| Crystal | Symmetry | System | experiment | Theory | Remark | Result |
|---|---|---|---|---|---|---|
| Cd2AsI | P3m1 | - | - | PET-OMat-S (machine-learned potential) | - | elastic stiffness constant C44 1.98 GPa; Poisson's ratio νH in the Hill approximation 0.430 |
| LaScAl2O6 | P-3m1 | - | - | MACE-MPA-0 (machine-learned potential) | - | elastic stiffness constant C44 121.3 GPa |
| bcc W | - | - | C44 = 151.4 GPa (single crystal), Poisson's ratio = 0.28 (polycrystal, 295 K), longitudinal speed of sound = 5.2 km/s (298 K), transverse speed of sound = 2.9 km/s, Debye temperature = 400 K (low-temperature value) | WC | - | elastic stiffness constant C44 148.7 GPa; Poisson's ratio νH in the Hill approximation 0.292; aggregate compressional wave velocity VP 5.221 km/s; vt (polycrystal) 2.829 km/s; Debye temperature derived from elastic moduli 374.6 K |
| BiNb2SbS4 | P-3m1 | - | - | PET-OMAD-S (machine-learned potential) | - | elastic stiffness constant C44 6.84 GPa; Poisson's ratio νH in the Hill approximation 0.367 |
| FeCoS2 | R-3m | - | - | PET-OMat-S (machine-learned potential) | - | elastic stiffness constant C44 35.18 GPa; Poisson's ratio νH in the Hill approximation 0.357; aggregate compressional wave velocity VP 4.494 km/s; vt (polycrystal) 2.122 km/s; Debye temperature derived from elastic moduli 296.6 K |
| BiSb7 | R3m | - | - | MACE-MPA-0 (machine-learned potential) | - | elastic stiffness constant C44 15.50 GPa; Poisson's ratio νH in the Hill approximation 0.320; aggregate compressional wave velocity VP 2.863 km/s; vt (polycrystal) 1.473 km/s; Debye temperature derived from elastic moduli 153.0 K |
| SrSbP | P4/nmm | - | - | SevenNet-l3i5 (machine-learned potential) | - | elastic stiffness constant C44 0.99 GPa; Poisson's ratio νH in the Hill approximation 0.386 |
| La2CuAl | P4/mmm | - | - | PET-OMAD-S (machine-learned potential) | doubtful: it relaxed to a cell whose proportions differ from the given one's by over 8% | elastic stiffness constant C44 26.71 GPa; Poisson's ratio νH in the Hill approximation 0.373 |
| NbAs | I4_1md | lattice fixed to that of NbP | unstrained NbAs (Weyl semimetal phase, I41md): Debye temperature = 450 K (single crystal, calorimetric, thermal relaxation calorimetry) | SevenNet-l3i5 (machine-learned potential) | - | elastic stiffness constant C44 75.20 GPa; Poisson's ratio νH in the Hill approximation 0.369; aggregate compressional wave velocity VP 6.745 km/s; vt (polycrystal) 3.073 km/s; Debye temperature derived from elastic moduli 408.2 K |
| Pb2ZrHfO6 | P4/mmm | - | - | SevenNet-0 (machine-learned potential) | - | elastic stiffness constant C44 59.06 GPa |
| Cd2ZnSe3 | P3m1 | - | - | Stillinger-Weber (force field) | - | elastic stiffness constant C44 25.22 GPa; Poisson's ratio νH in the Hill approximation 0.279; aggregate compressional wave velocity VP 4.173 km/s; vt (polycrystal) 2.312 km/s; Debye temperature derived from elastic moduli 259.2 K |
| SnSiC2 | P63mc | - | - | PET-OMat-S (machine-learned potential) | - | elastic stiffness constant C44 92.45 GPa |